DFT results

Within PBE, B2 MnZn (space group Pm-3m) (remark: not the ground state) is found to have a largest spin moment on one atom of 2.955 μB, a Drude plasma energy (mean over directions) of 4.097 eV and a resistivity times mean free path, ρλ (mean over directions) of 13.93 10⁻¹⁶ Ω m². As measured, Mn0.50Zn0.50 (alloy, β1, CsCl type, Pm-3m) has an ordered moment of 3.4 μB (for Mn, canted, total Mn moment, neutron diffraction).
MnNiF₄ (space group Cmmm, #65) (+2% (001) biaxial strain) was studied in revPBE, where its largest spin moment on one atom equals 4.377 μB.
Within r2SCAN, Cu₄CoO₃ (space group Ima2, #46) is found to have a largest spin moment on one atom of 2.470 μB.
Within mBJ, MgCoF₄ (space group Cmmm, #65) is found to have a largest spin moment on one atom of 2.860 μB.
CoHfTa₂O₈ (space group P2, #3) was studied in r2SCAN, where its largest spin moment on one atom equals 2.710 μB.
EuPtGe3 (space group I4mm) was studied in PBEsol, where its largest spin moment on one atom equals 6.512 μB.
Within r2SCAN, HfTaTi₂O₈ (space group Pmmm, #47) (+1% (001) biaxial strain) is found to have a largest spin moment on one atom of 0.494 μB and a mean in-plane stress, positive in tension of 5.598 GPa.
Within PBE, MnP-type FeP (space group Pnma) is found to have a largest spin moment on one atom of 0.610 μB. Measurements on FeP (Pnma) find an ordered moment of 0.41 μB (MnP type, for Fe, double-helix order).
Within r2SCAN, Ni20B6Sn3 (space group Fm-3m) (+3% uniaxial strain along [111]) is found to have a largest spin moment on one atom of 0.061 μB, an energy relative to the unstrained cell of 6.417 meV/atom and a uniaxial stress, positive in tension of 6.523 GPa.
RbKVSb (space group Pbcm, #57) was studied in PBE, where its largest spin moment on one atom equals 2.660 μB.
MgMn₃Se₄ (space group P4̄m2, #115) was studied in LDA, where its largest spin moment on one atom equals 4.397 μB.
K₆NiO₄ (space group P6₃mc, #186) was studied in PBE+U, where its largest spin moment on one atom equals 1.770 μB.
Cr₄OS₃Br₄ (space group Pmm2, #25) was studied in r2SCAN, where its largest spin moment on one atom equals 3.084 μB.
Within HSE06, HfVTiO₆ (space group P3m1, #156) (at 10 GPa) is found to have a largest spin moment on one atom of 1.122 μB.
Within PBEsol, CeAgCuGe₂ (space group I4̄m2, #119) (+0.5% (001) biaxial strain) is found to have a largest spin moment on one atom of 0.719 μB.
Within MS2, CdMn3Se4 (space group P-3m1) (at 1.5 GPa) is found to have a largest spin moment on one atom of 4.294 μB.
GdRhZn (space group Pnma, #62) was studied in PBE+U, where its largest spin moment on one atom equals 6.920 μB.
Within PBE+U, Ba₂FeInF₉ (space group P2₁, #4) is found to have a largest spin moment on one atom of 3.770 μB.
Sr₂TiMnO₆ (space group P4/mmm, #123) (shear strain of +4.5% between the [110] and [001] directions) was studied in PBE (remark: not the ground state), where its largest spin moment on one atom equals 2.585 μB.
GdCuSn (space group P6₃mc, #186) (uniaxial strain ε = +1% along [11̄00]) was studied in PBEsol, where its largest spin moment on one atom equals 7.173 μB. Measurements on unstrained GdCuSn (P63mc) find an ordered moment of 6 μB (polycrystal, for Gd, 4 K, neutron powder diffraction).
Bi₂RuFeO₆ (space group R3, #146) was studied in r2SCAN, where its largest spin moment on one atom equals 3.925 μB.
Eu₃Rh₂Si₂ (space group Pbcm, #57) was studied in PBE+U, where its largest spin moment on one atom equals 6.740 μB.
H2PbFe2As2O10 (space group C2/m) was studied in LAK, where its largest spin moment on one atom equals 4.213 μB.
Within r2SCAN, NaMnVF₆ (space group P4₂nm, #102) is found to have a largest spin moment on one atom of 4.602 μB.